Simulation summary

compound	symmetry	method	remark	average volume per atom [Å³ per atom]	experiment
LaAu$_2$ZnGa	I$\bar{4}$m2, No. 119	r2SCAN+SOC	-	20.9	-
Ba2Ca2ZnCd	Pm	PBEsol	-	38.1	-
In$_5$AlAs$_6$	P31m, No. 157	r2SCAN+D3(BJ)	-	27.0	-
TbH2O2Cl	P21/m	PBEsol	not the ground state	11.7	volume 11.88 Å³/atom (140 K, diffraction)
AuCu$_2$Ag$_4$In$_2$	Cm, No. 8	PBEsol	-	16.5	-
Zr$_2$In	Cmcm, No. 63	HSE06	-	22.3	-
Sc$_2$IrNi$_3$	R$\bar{3}$m, No. 166	SOGGA	-	13.9	-
MgTaVO$_6$	Cm, No. 8	r²SCAN	-	11.7	-
In$_6$BiSb$_2$Se$_3$	C2/m, No. 12	PBEsol	-	26.3	-
CoPt$_5$	P$\bar{6}$2m, No. 189	PET-OMat-S (machine-learned potential)	-	15.1	-
CaBi$_2$O$_4$	C2/m, No. 12	r2SCAN+D3(BJ)-ATM	-	17.0	-
Co$_2$Pt	C2/m, No. 12	EAM (force field)	-	12.2	-